Calculations on RaMnTeO6 in P312 with mBEEF yield a maximum spin magnetic moment on a single atom of 2.800 Bohr magnetons.
With HISS, we obtain for the (100) face of Cs2CuMnCl6 (cesium copper manganese chloride) in I4/mmm (3.6 Å film) a maximum spin magnetic moment on a single atom of 3.898 Bohr magnetons.
Calculations on the (11-20) face of hexagonal Gd2O2S (7.6 Å film) with HSE03 yield a maximum spin magnetic moment on a single atom of 6.912 Bohr magnetons.
Calculations on CmPd3 in Pm-3m with r²SCAN yield a maximum spin magnetic moment on a single atom of 6.761 Bohr magnetons.
Calculations on CuMoO4-III with optPBE-vdW (remark: not the ground state) yield a maximum spin magnetic moment on a single atom of 0.590 Bohr magnetons.
With r²SCAN, we obtain for Ca2CoWO6 in P21/c a maximum spin magnetic moment on a single atom of 2.640 Bohr magnetons.
Calculations on a v_O^{×} center (2-fold site) in MnCu2O5 (manganese copper oxide) in C2/m (32-atom cell) with r²SCAN (remark: doubtful: two programs disagree under PBEsol) yield a maximum spin magnetic moment on a single atom of 2.205 Bohr magnetons.
Calculations on P substituting for S (next to 1 Co and 3 Cr) in Cr4CoGaS8 in F-43m (1 in 32) with HSE12s yield a maximum spin magnetic moment on a single atom of 3.226 Bohr magnetons.
With HSE06, we obtain for MgCu5O8 (magnesium copper oxide) in I-4m2 (remark: not the ground state; doubtful) a maximum spin magnetic moment on a single atom of 1.001 Bohr magnetons.
With HSE06, we obtain for the (100) surface of KGdPdO3 in C2/m (12.5 Å film) a maximum spin magnetic moment on a single atom of 6.925 Bohr magnetons.
With r²SCAN+rVV10, we obtain for the (11-20) face of NiCuF6 (nickel copper fluoride) in R-3 (7.3 Å film) (remark: doubtful) a maximum spin magnetic moment on a single atom of 2.026 Bohr magnetons.
Calculations on the (110) face of LiMnF4 (lithium manganese fluoride) in P21/c (8.5 Å film) with r²SCAN+rVV10 yield a maximum spin magnetic moment on a single atom of 3.433 Bohr magnetons.
With AK13, we obtain for NiO (nickel oxide) in R-3m a maximum spin magnetic moment on a single atom of 1.519 Bohr magnetons. Experiment gives it an ordered moment of 2 μB (rhombohedral, for Ni, neutron diffraction).
Calculations on a v_Mo^{×} center (site 2 of 2) in ordered W0.25Mo0.75S2 in P-6m2 (48-atom cell) with r²SCAN+D3(BJ) yield a maximum spin magnetic moment on a single atom of 0.275 Bohr magnetons.
Calculations on a two-dimensional crystal of VSn2PtS8 (vanadium tin platinum sulfide) in Cm (2 layers) with rVV10 yield a maximum spin magnetic moment on a single atom of 1.029 Bohr magnetons.
With LDA, we obtain for the (110) face of K2NaCrF6 (potassium sodium chromium fluoride) in Fm-3m (5.8 Å film) a maximum spin magnetic moment on a single atom of 2.683 Bohr magnetons.
With revPBE0, we obtain for Te substituting for I (site 3 of 3) in Ba4PI5 in P-1 (1 in 15) (remark: doubtful: differences from other cells or methods may come from unequal k-meshes, smearings or other settings) a maximum spin magnetic moment on a single atom of 0.335 Bohr magnetons.
Calculations on Cr4Cu2CN in Pmm2 with LDA yield a maximum spin magnetic moment on a single atom of 0.000 Bohr magnetons.
Calculations on BaVF6 (barium vanadium fluoride) in R-3m with HSE06 yield a maximum spin magnetic moment on a single atom of 0.837 Bohr magnetons.
Calculations on the (11-20) surface of BaOsFeO6 in P312 (10.2 Å film) with HSE06 (remark: doubtful) yield a maximum spin magnetic moment on a single atom of 4.065 Bohr magnetons.
Calculations on a Mn_Mg^{×} center in MgMnPd6 intermetallic in I4mm (32-atom cell) with HSE06 yield a maximum spin magnetic moment on a single atom of 4.497 Bohr magnetons.
With HSE06, we obtain for orthorhombic GdScO3 a maximum spin magnetic moment on a single atom of 6.931 Bohr magnetons.
Calculations on rhombohedral LaFeO3 with HSEsol yield a maximum spin magnetic moment on a single atom of 4.241 Bohr magnetons. Experimentally, LaFeO3 (orthorhombic perovskite, Pnma) has an ordered moment of 4.6 μB (for Fe).
With r²SCAN, we obtain for the (100) surface of EuI2 in Pnma (12.1 Å film) a maximum spin magnetic moment on a single atom of 6.988 Bohr magnetons.